PBE+D3 predicts that AuZn2 (Fm-3m) has a density of states within about 0.2 eV of the Fermi level of 0.360 states/eV per atom and a mean Fermi velocity of 11.37 10⁵ m/s.
DFT (PBEsol) gives hexagonal La2O2S (P-3m1, #164) (under an applied pressure of 4 GPa) a bulk modulus of 126 GPa.
DFT (PBEsol) predicts that face-centered cubic Ir (+4.5% shear, axes [001] and [110]) has a mean distance to the nearest neighbour of 2.665 Å, a shortest distance from Ir to its first shell of neighbours of 2.665 Å and a longest distance from Ir to its first shell of neighbours of 2.752 Å.
In experiments on Cu (Fm-3m), the electron–phonon coupling constant is 0.08 (femtosecond pump-probe reflectivity). DFT (PBEsol) predicts that fcc Cu has an electron-phonon coupling constant λ of 0.118 and an electrons' mean free path at 300 K of 40.32 nm.
GW (G₀W₀@PBE) gives Al2PAs (P3m1, #156) (+3.6% (0001) biaxial strain) a computed band gap of 2.0 eV.
DFT (PBEsol) predicts that CoOs3Al4 (Im-3m) has a density of 11.75 g/cm³, a mean distance to the nearest neighbour of 2.568 Å, a lattice constant a of 5.930 Å, a mean distance from Os to its 8 nearest neighbours of 2.568 Å and a mean distance from Co to its 8 nearest neighbours of 2.568 Å.
In the lab, unstrained Mg (P63/mmc) shows a volume of 23.79 Å³/atom (diffraction). SevenNet-l3i5 (machine-learned potential) gives hcp Mg (P6_3/mmc, #194) (+1.5% (0001) biaxial strain) a volume of 23 Å³/atom.
Experimentally, GaSb (cubic, F-43m) at ambient pressure has a band gap of 0.7 eV (300 K). DFT (PBEsol) predicts that zinc-blende GaSb (under an applied pressure of 1 GPa) has a computed smallest direct gap of 0.146 eV.
PET-OMAD-S (machine-learned potential) gives InI (Cmcm, #63) (remark: without LO-TO splitting) a highest zone-center phonon of 88 cm-1.
DFT (r2SCAN) predicts that NaPCO (R3m, #160) has a hole mass (harmonic mean over directions) of 1.238 m_e.
DFT (PBEsol) predicts that KInS2 (R-3m) has a formation energy of -0.9 eV/atom.
DFT (PBEsol) gives NiB (Cmcm, #63) an electron-phonon coupling constant λ of 0.225 and an electrons' mean free path at 300 K of 11.63 nm.